C24H16F4I2N2 [P-1], +1.2% uniaxial strain along [010] | LDA | calculated smallest direct gap 3.055 eV
Pb2GeO4 [I4/mmm] | PBEsol (remark: without LO-TO splitting) | highest zone-center phonon 577 cm-1
Pb4GeSe4Te [R3m] | LAK | electron effective mass 0.17 m_e
CH7N7O4 [Pc], at 1 GPa | HSE06+D3(BJ) | calculated smallest direct gap 3.921 eV
C4H12P10S8 [P-1], at 2 GPa | HSEsol | calculated smallest direct gap 0.997 eV
Ni5Sn [C2/m], spins ferromagnetic | PBEsol | formation energy -0.1 eV/atom
BeTiIrAl [F-43m] | B1WC (remark: without LO-TO splitting) | highest zone-center phonon 411 cm-1
Sc3Sn [Pm-3m], on the lattice of Ti3Sn | vdW-DF-C09 | density of states within about 0.2 eV of the Fermi level 1.387 states/eV per atom | mean Fermi velocity 2.281 10⁵ m/s
PbTe [Cmcm] | LDA | elastic Debye temperature 165.3 K [observed: PbTe (rocksalt, Fm-3m): Debye temperature 135.2 K (powder X-ray diffraction)]
HfTiZr2O2 [P1], at 1.5 GPa | PBEsol | volume 14 Å³/atom
Ni2Cu2InSn [P-6m2] | SOGGA | volume 14 Å³/atom
CdIrSn2 [Cmcm] | PBEsol | formation energy -0.2 eV/atom
Ni2Cu4SnSb7 [Pm] | WC | density of states within about 0.4 eV of the Fermi level 0.434 states/eV per atom
C14H9I [Pnma], at 6 GPa | rVV10 | volume 9 Å³/atom [observed: C14H9I (Pnma) at ambient pressure: volume 11.48 Å³/atom (293 K, diffraction)]
HfMoSnS6 [Cm] | LDA | density of states within about 0.2 eV of the Fermi level 0.355 states/eV per atom
Ba2HfOS3 [Immm], +0.5% biaxial strain in the (001) plane | PBEsol | energy relative to the unstrained cell 0.674 meV/atom | mean in-plane stress, positive in tension 0.989 GPa